Computed values

crystal & symmetry & experimental value & functional & remark & result \\
\hline
galena (PbS) & Fm-3m & shear modulus = 34.3 GPa (isotropic-solid value), Young's modulus = 70.2 GPa (300 K, from measured sound speeds, ultrasonic pulse-echo), C11 = 127 GPa (galena, single crystal, 298 K), C12 = 28.9 GPa (galena, 298 K), C44 = 24.8 GPa (300 K), Poisson's ratio = 0.267 (treated as isotropic solid) & DFT (PBEsol) & - & arithmetic mean of the Voigt and Reuss shear moduli 32.22 GPa; Hill-averaged Young's modulus 81.91 GPa; C11 145.5 GPa; C12 16.77 GPa; C44 19.47 GPa; Poisson's ratio (Hill) 0.271 \\
Si₅C₃ & P4̄3m & - & r2SCAN+rVV10 & - & arithmetic mean of the Voigt and Reuss shear moduli 133.2 GPa; Hill-averaged Young's modulus 317.0 GPa; C11 302.6 GPa; C12 104.7 GPa; C44 162.4 GPa; Poisson's ratio (Hill) 0.190 \\
ordered PbSn₂S₁.₅Se₁.₅ & Pm & - & PET-OMat-S (machine-learned potential) & - & arithmetic mean of the Voigt and Reuss shear moduli 16.72 GPa; Hill-averaged Young's modulus 43.42 GPa; Poisson's ratio (Hill) 0.298 \\
NiCoFe & P3m1 & NiCoFe (alloy, Fm-3m): Young's modulus = 174 GPa (isotropic average from single-crystal sound velocities); NiCoFe (Fm-3m): shear modulus = 60 GPa (polycrystal) & EAM (force field) & - & arithmetic mean of the Voigt and Reuss shear moduli 42.26 GPa; Hill-averaged Young's modulus 116.0 GPa; C11 268.4 GPa; C12 111.7 GPa; C13 74.38 GPa; C33 308.6 GPa \\
ZnMg₂SiO₅ & Cmme & - & rigid-ion Morse (force field) & - & arithmetic mean of the Voigt and Reuss shear moduli 72.61 GPa; Hill-averaged Young's modulus 187.5 GPa; highest Γ-point phonon frequency of the simulation cell 972.8 1/cm; Poisson's ratio (Hill) 0.291; speed of sound (longitudinal, polycrystalline) 7.984 km/s; transverse elastic wave velocity in the polycrystal 4.334 km/s \\
GaMg₂Be₉ & P6̄2m & - & PET-OMAD-S (machine-learned potential) & - & arithmetic mean of the Voigt and Reuss shear moduli 52.84 GPa; Hill-averaged Young's modulus 132.2 GPa; highest Γ-point phonon frequency of the simulation cell 651.7 1/cm \\
W₂MoO₉ & Cmmm & - & PET-MAD-S 1.6 (machine-learned potential) & - & arithmetic mean of the Voigt and Reuss shear moduli 111.0 GPa; Hill-averaged Young's modulus 272.6 GPa; highest Γ-point phonon frequency of the simulation cell 930.0 1/cm; Poisson's ratio (Hill) 0.229; speed of sound (longitudinal, polycrystalline) 7.474 km/s; transverse elastic wave velocity in the polycrystal 4.434 km/s \\
Cs4Sn3PbI12 & I4/m & - & PET-MAD-S 1.6 (machine-learned potential) & - & arithmetic mean of the Voigt and Reuss shear moduli 7.44 GPa; Hill-averaged Young's modulus 19.26 GPa; highest Γ-point phonon frequency of the simulation cell 117.3 1/cm; ΔH_mix relative to CsSnI₃ (P4/mbm) and CsPbI₃ (P4/mbm) 1.364 meV atom⁻¹ \\
MoW₂Ta₂ & I4mm & - & PET-MAD-S 1.6 (machine-learned potential) & - & arithmetic mean of the Voigt and Reuss shear moduli 77.68 GPa; Hill-averaged Young's modulus 204.8 GPa; C11 290.6 GPa; C12 137.4 GPa; C13 137.9 GPa; C33 279.6 GPa \\
GeCSi₆O₁₆ & P4̄ & - & SevenNet-0 (machine-learned potential) & - & arithmetic mean of the Voigt and Reuss shear moduli 33.31 GPa; Hill-averaged Young's modulus 74.10 GPa; C11 60.98 GPa; C12 0.46 GPa; C13 23.44 GPa; C33 86.97 GPa \\
Zr₄Hf₂C₃N₃ & C2/m & - & SevenNet-0 (machine-learned potential) & - & arithmetic mean of the Voigt and Reuss shear moduli 126.1 GPa; Hill-averaged Young's modulus 322.1 GPa; Poisson's ratio (Hill) 0.277; speed of sound (longitudinal, polycrystalline) 6.809 km/s; transverse elastic wave velocity in the polycrystal 3.781 km/s; Debye characteristic temperature from elastic data 539.6 K \\
Sr3AsBr3 & Pm-3m & - & PET-OMat-S (machine-learned potential) & - & arithmetic mean of the Voigt and Reuss shear moduli 19.36 GPa; Hill-averaged Young's modulus 47.27 GPa; C11 70.04 GPa; C12 7.30 GPa; C44 13.87 GPa; highest Γ-point phonon frequency of the simulation cell 140.6 1/cm \\
Ir₂NiSi₆ & Immm & - & MACE-MPA-0 (machine-learned potential) & - & arithmetic mean of the Voigt and Reuss shear moduli 35.41 GPa; Hill-averaged Young's modulus 99.51 GPa; highest Γ-point phonon frequency of the simulation cell 354.2 1/cm \\
In5GaSb2As4 & Pm & - & MACE-MPA-0 (machine-learned potential) & - & arithmetic mean of the Voigt and Reuss shear moduli 19.56 GPa; Hill-averaged Young's modulus 51.50 GPa; highest Γ-point phonon frequency of the simulation cell 221.9 1/cm; Poisson's ratio (Hill) 0.317; Vickers hardness (empirical model) 2.953 GPa; speed of sound (longitudinal, polycrystalline) 3.694 km/s \\
Zr₂NiCoO₆ & R3 & - & rigid-ion Morse (force field) & - & arithmetic mean of the Voigt and Reuss shear moduli 59.65 GPa; Hill-averaged Young's modulus 158.3 GPa; C11 284.8 GPa; C12 122.2 GPa; C13 90.88 GPa; C33 214.7 GPa \\
AlFeMo & I4mm & - & MACE-MPA-0 (machine-learned potential) & - & arithmetic mean of the Voigt and Reuss shear moduli 78.35 GPa; Hill-averaged Young's modulus 209.2 GPa; C11 299.0 GPa; C12 159.9 GPa; C13 181.3 GPa; C33 261.8 GPa \\
GaScZnO₄ & Imma & - & MACE-MPA-0+D3(BJ) (machine-learned potential) & - & arithmetic mean of the Voigt and Reuss shear moduli 70.67 GPa; Hill-averaged Young's modulus 186.7 GPa; highest Γ-point phonon frequency of the simulation cell 640.6 1/cm; ΔH_mix relative to ZnGa₂O₄ (Fd3̄m) and ZnSc₂O₄ (Fd3̄m) 34.20 meV atom⁻¹; Poisson's ratio (Hill) 0.321; speed of sound (longitudinal, polycrystalline) 7.250 km/s \\
ordered Al₀.₆₂₅Ga₀.₃₇₅P₀.₈₇₅Sb₀.₁₂₅ & Cm & - & SevenNet-0 (machine-learned potential) & - & arithmetic mean of the Voigt and Reuss shear moduli 31.13 GPa; Hill-averaged Young's modulus 82.22 GPa; highest Γ-point phonon frequency of the simulation cell 426.4 1/cm; ΔH_mix relative to Ga₈P₇Sb (Cm) and Al₈P₇Sb (Cm) 0.739 meV atom⁻¹; Poisson's ratio (Hill) 0.320; Vickers hardness (empirical model) 4.701 GPa \\
GaRu₂P & P2₁ & - & PET-MAD-S 1.6+D3(BJ) (machine-learned potential) & - & arithmetic mean of the Voigt and Reuss shear moduli 77.65 GPa; Hill-averaged Young's modulus 201.4 GPa; Poisson's ratio (Hill) 0.297; speed of sound (longitudinal, polycrystalline) 5.396 km/s; transverse elastic wave velocity in the polycrystal 2.898 km/s; Debye characteristic temperature from elastic data 403.6 K \\
BiSbSe₂Te & P2/m & - & PET-OMat-S+D3(BJ) (machine-learned potential) & - & arithmetic mean of the Voigt and Reuss shear moduli 18.25 GPa; Hill-averaged Young's modulus 46.91 GPa; Poisson's ratio (Hill) 0.285 \\
Zn4Sn2SiGeO12 & R3 & - & rigid-ion Morse (force field) & - & arithmetic mean of the Voigt and Reuss shear moduli 101.9 GPa; Hill-averaged Young's modulus 263.7 GPa; C11 365.7 GPa; C12 141.5 GPa; C13 134.8 GPa; C33 372.4 GPa \\
Ga₃In₂As₃N₂ & C2 & - & DFT (PBEsol) & doubtful & arithmetic mean of the Voigt and Reuss shear moduli 44.94 GPa; Hill-averaged Young's modulus 115.6 GPa; Poisson's ratio (Hill) 0.286; Vickers hardness (empirical model) 6.786 GPa; speed of sound (longitudinal, polycrystalline) 5.000 km/s; transverse elastic wave velocity in the polycrystal 2.738 km/s \\
ScBS₃ & R3̄c & - & MACE-MPA-0 (machine-learned potential) & - & arithmetic mean of the Voigt and Reuss shear moduli 30.69 GPa; Hill-averaged Young's modulus 81.00 GPa; C11 135.2 GPa; C12 67.14 GPa; C13 50.23 GPa; C33 89.56 GPa \\
GeIn₂Te₄ & R3̄m & - & DFT-LDA & - & arithmetic mean of the Voigt and Reuss shear moduli 15.43 GPa; Hill-averaged Young's modulus 40.63 GPa; C11 78.49 GPa; C12 30.83 GPa; C13 26.16 GPa; C33 36.67 GPa \\
zinc blende mercury telluride & - & shear modulus = 14.7 GPa, Young's modulus = 39.4 GPa (290 K, Hill average from single-crystal stiffnesses), C11 = 54.8 GPa (zincblende, 290 K), C12 = 38.1 GPa (zincblende, 290 K), C44 = 20.4 GPa (single crystal, 290 K), Poisson's ratio = 0.344 (isotropic average of measured elastic constants) & DFT (PBEsol) & doubtful & arithmetic mean of the Voigt and Reuss shear moduli 11.51 GPa; Hill-averaged Young's modulus 31.66 GPa; C11 50.44 GPa; C12 38.05 GPa; C44 17.42 GPa; Poisson's ratio (Hill) 0.375 \\
scandium aluminate & R3c & ScAlO3 (perovskite, Pnma): shear modulus = 140 GPa (isotropic aggregate value) & SevenNet-0 (machine-learned potential) & - & arithmetic mean of the Voigt and Reuss shear moduli 94.50 GPa; Hill-averaged Young's modulus 242.1 GPa; C11 352.6 GPa; C12 160.8 GPa; C13 106.5 GPa; C33 247.5 GPa \\
Sn2GeSiO8 & P2/m & - & MACE-MPA-0 (machine-learned potential) & - & arithmetic mean of the Voigt and Reuss shear moduli 113.2 GPa; Hill-averaged Young's modulus 286.5 GPa; highest Γ-point phonon frequency of the simulation cell 797.1 1/cm \\
In6Ga2P6AsSb & Cm & - & MACE-MPA-0 (machine-learned potential) & - & arithmetic mean of the Voigt and Reuss shear moduli 27.44 GPa; Hill-averaged Young's modulus 71.84 GPa; highest Γ-point phonon frequency of the simulation cell 334.7 1/cm; ΔH_mix relative to In₈P₆AsSb (Cm) and Ga₈P₆AsSb (Cm) 4.675 meV atom⁻¹ \\
ordered InAl₀.₅Ga₀.₅S₃ & R3 & - & MACE-MPA-0 (machine-learned potential) & - & arithmetic mean of the Voigt and Reuss shear moduli 16.92 GPa; Hill-averaged Young's modulus 47.04 GPa; highest Γ-point phonon frequency of the simulation cell 327.8 1/cm; ΔH_mix relative to InGaS₃ (R3c) and InAlS₃ (R3c) 1.201 meV atom⁻¹; Poisson's ratio (Hill) 0.390; speed of sound (longitudinal, polycrystalline) 4.710 km/s \\
ordered Ba₂AlTa₀.₅Nb₀.₅O₆ & I4/mmm & - & DFT (PBE) & - & arithmetic mean of the Voigt and Reuss shear moduli 102.3 GPa; Hill-averaged Young's modulus 251.2 GPa; highest Γ-point phonon frequency of the simulation cell 840.8 1/cm; ΔH_mix relative to Ba₂AlTaO₆ (P4/mmm) and Ba₂AlNbO₆ (P4/mmm) 0.072 meV atom⁻¹ \\
ordered Ga₀.₈Al₀.₂P₀.₈As₀.₂ & Imm2 & - & PET-OMat-S (machine-learned potential) & - & arithmetic mean of the Voigt and Reuss shear moduli 46.85 GPa; Hill-averaged Young's modulus 115.9 GPa; Poisson's ratio (Hill) 0.237; Vickers hardness (empirical model) 7.074 GPa; speed of sound (longitudinal, polycrystalline) 5.891 km/s; transverse elastic wave velocity in the polycrystal 3.459 km/s \\
BiNiP & Pca2₁ & - & PET-OMat-S (machine-learned potential) & - & arithmetic mean of the Voigt and Reuss shear moduli 27.80 GPa; Hill-averaged Young's modulus 75.43 GPa; highest Γ-point phonon frequency of the simulation cell 316.0 1/cm \\